Q: What does PBE0@PBE give for K3AuO (Pm-3m) (-0.5% biaxial strain in the (001) plane)?
A: The calculated energy band gap is 2.59 eV.

Task: estimate the PBE0 result for cubic cesium cadmium chloride (at 1 GPa).
Answer: calculated energy band gap 3.56 eV
Measurements on CsCdCl3 (P63/mmc) at ambient pressure find an optical gap of 4.75 eV (optical absorption).

Task: estimate the GW (G₀W₀@PBE) result for aluminum antimonide.
Answer: calculated energy band gap 1.70 eV
In experiments on AlSb (F-43m), the band gap is 1.6 eV (zincblende, 0 K).

Q: What does HSE06@PBE give for potassium tetrabromoplatinate(II) (No. 123) (+1% biaxial strain in the (001) plane)?
A: The calculated energy band gap is 2.75 eV.

Q: What does DFT (LDA) give for Zr2RuC (P63/mmc)?
A: The calculated energy band gap is 0.00 eV.

Task: estimate the DFT-r2SCAN result for B2 YZn (Pm-3m) (+3% uniaxial strain along [001]).
Answer: calculated energy band gap 0.00 eV
In the lab, unstrained YZn (Pm-3m) shows a band gap of 0 eV (a metal, no gap).

Task: estimate the HSE06@PBE result for zinc oxide (at 5 GPa).
Answer: calculated energy band gap 2.66 eV
Experimentally, ZnO (P63mc) at ambient pressure has a band gap of 3.37 eV (powder, 10 K, photoluminescence).

Q: What does DFT-HSE06 give for wurtzite AlN (P63mc) (+1.2% biaxial strain in the (0001) plane)?
A: The calculated energy band gap is 5.23 eV.
In experiments on unstrained AlN (P63mc), the band gap is 6.0 eV (direct).

Task: estimate the DFT-HSE06 result for 3C-silicon carbide (No. 216).
Answer: calculated energy band gap 2.32 eV
When SiC (F-43m) is measured, the band gap is 2.3 eV (β (cubic, 3C)).

Q: What does DFT-PBEsol give for ordered CuI0.25Br0.75 (No. 215)?
A: The calculated energy band gap is 0.58 eV.

Task: estimate the GW (G₀W₀@PBE) result for YPtSb (F-43m).
Answer: calculated energy band gap 0.74 eV
When YPtSb (F-43m) is measured, the band gap is 0.16 eV (high-temperature resistivity).

Q: What does GW (G₀W₀@PBE) give for argutite (germanium dioxide) (started as rutile)?
A: The calculated energy band gap is 3.61 eV.
When it is measured, the band gap is 4.68 eV (rutile, 10 K, optical absorption).

Q: What does DFT-PBEsol give for ordered Sn0.5Ge0.25Si0.25 (No. 115) (+1.2% biaxial strain in the (001) plane)?
A: The calculated energy band gap is 0.00 eV.

Q: What does DFT (LDA) give for Mg3SbAs (C2/m)?
A: The calculated energy band gap is 0.40 eV.

Task: estimate the DFT-r2SCAN result for C2VW (No. 115).
Answer: calculated energy band gap 0.00 eV

Q: What does B3LYP give for galena (PbS) (Fm-3m) (+3.6% biaxial strain in the (001) plane)?
A: The calculated energy band gap is 1.62 eV.
As measured, unstrained PbS (cubic, Fm-3m) has a band gap of 0.41 eV (298 K).

Q: What does BLYP give for GaInN3Sc (No. 156) (+2.25% biaxial strain in the (0001) plane, other dimensions held)?
A: The calculated energy band gap is 0.69 eV.

Task: estimate the GLLB-SC result for Ge2STe (R3m).
Answer: calculated energy band gap 0.98 eV

Q: What does GW (G₀W₀@PBE) give for indium phosphide (at 8 GPa)?
A: The calculated energy band gap is 1.81 eV.
Experiment gives InP (zincblende, F-43m) at ambient pressure a band gap of 1.34 eV (300 K, direct).

Q: What does WC give for ordered In0.5Al0.5N (No. 156) (-0.8% biaxial strain in the (0001) plane)?
A: The calculated energy band gap is 0.89 eV.
Experimentally, In0.5Al0.5N (alloy, wurtzite, P63mc) has an optical gap of 2.56 eV (film, sputtered on sapphire, degenerate n-type 10^20-10^21 cm-3, Burstein-Moss shifted).

Task: estimate the GW (G₀W₀@PBE) result for Al3As2Sb (No. 119).
Answer: calculated energy band gap 1.77 eV

Q: What does B3LYP give for ClCsO3 (No. 160)?
A: The calculated energy band gap is 7.35 eV.

Q: What does DFT-r2SCAN give for LiI (P63mc) (+1.5% shear strain between [11-20] and [0001])?
A: The calculated energy band gap is 5.11 eV.
In the lab, LiI (P63mc) shows an optical gap of 6.12 eV (film, exciton spectrum).

Q: What does DFT (LDA) give for cubic magnesium stannide (at 1.5 GPa)?
A: The calculated energy band gap is 0.00 eV.
Measurements on Mg2Sn (antifluorite, Fm-3m) at ambient pressure find a band gap of 0.21 eV (298 K).